DFT results

GaSCl (Amm2), -0.75% biaxial strain in the (001) plane by rev-vdW-DF2 → cell volume per atom 25.7 Å3/atom
CsCl-type strontium monotelluride by PBEsol → cell volume per atom 32.4 Å3/atom
In2Ga2NSb3 (R-3m) by r²SCAN → cell volume per atom 21.7 Å3/atom
CaTiGe2O7 (C2), -1% biaxial strain in the (001) plane by r²SCAN → cell volume per atom 12.3 Å3/atom
CBr4 (C2/c), at 8 GPa by vdW-DF3-opt1 → cell volume per atom 20.7 Å3/atom
Hf₂VW₃ (P4/mmm) by PBEsol → cell volume per atom 16.7 Å3/atom
MgY₃Al₂ (P4/mmm) by PBEsol → cell volume per atom 23.9 Å3/atom
Zn₆SSe₂Te₃ (Pm) by PET-OMat-S (machine-learned potential) → cell volume per atom 25.8 Å3/atom
ZrRuCoAl (F-43m) by r2SCAN-L → cell volume per atom 14.6 Å3/atom
Hg3TeSe2 (Cmc21), -3% uniaxial strain along [001] by PET-OMat-S (machine-learned potential) → cell volume per atom 32.4 Å3/atom
SrMgPd2Zn (I-4m2) by r2SCAN+SOC → cell volume per atom 20.7 Å3/atom
Pb3ZnSe4 (P-43m) by PBEsol → cell volume per atom 34.0 Å3/atom
zirconium digermanide (ZrGe₂) (P6₂22) by HSE06 → cell volume per atom 17.9 Å3/atom; vs expt.: ZrGe2 (Cmcm): volume 17.78 Å³/atom (diffraction)
HgZn₆S₇ (R3m) by PET-OMat-S (machine-learned potential) → cell volume per atom 21.1 Å3/atom
Fe (R-3m) by PET-OMat-S (machine-learned potential) → cell volume per atom 10.4 Å3/atom; vs expt.: Fe (Im-3m): volume 11.77 Å³/atom (300 K, diffraction)
AuAg (Pm3̄m) by WC → cell volume per atom 17.1 Å3/atom